Task: estimate the DFT (LDA) result for Y3BiO4Se2 (space group Amm2) (-1% biaxial strain in the (010) plane).
Answer: calculated bandgap 1.69 eV

Q: What does GW (G0W0@PBEsol) give for ordered GaP0.75As0.25 (space group Amm2) (at 6 GPa)?
A: The calculated bandgap is 1.82 eV.
Experimentally, GaP0.75As0.25 (alloy, F-43m) has a band gap of 2.12 eV (300 K, indirect, single-crystal epitaxial film, optical measurement).

Q: What does revPBE give for Mg2AsCl (space group R3m) (+3% biaxial strain in the (0001) plane)?
A: The calculated bandgap is 0.18 eV.

Task: estimate the DFT (PBEsol) result for Ge3Si (space group R3m).
Answer: calculated bandgap 0.34 eV

Q: What does B3LYP give for SnOS (space group P213) (+1% uniaxial strain along [110])?
A: The calculated bandgap is 0.93 eV.

Task: estimate the HSE03 result for ordered Sn0.5Si0.5O2 (space group Cmmm).
Answer: calculated bandgap 3.74 eV

Q: What does GW (G0W0@PBE) give for α-MoTe2 (+4.5% biaxial strain in the (0001) plane)?
A: The calculated bandgap is 0.63 eV.
In the lab, unstrained MoTe2 (P63/mmc) shows a band gap of 1.0 eV (single crystal, resistivity versus temperature).

Q: What does DFT (r2SCAN) give for AgCrSe2 (space group R-3m) (remark: doubtful: so small a gap may close between the k-points)?
A: The calculated bandgap is 0.03 eV.
In experiments on AgCrSe2 (ordered layered phase, R3m), the band gap is 0.5 eV (single crystal, optical conductivity from reflectivity).